Calculated properties

PrBr2Cl (space group P2_1/m, No. 11)
functional: the Hubbard-I limit (on PBEsol, with multiplets scaled to measurement)
f-ion oxidation state (Hubbard-I): 3
valence-band-to-f charge-transfer energy in the Hubbard-I approximation: 4.0 eV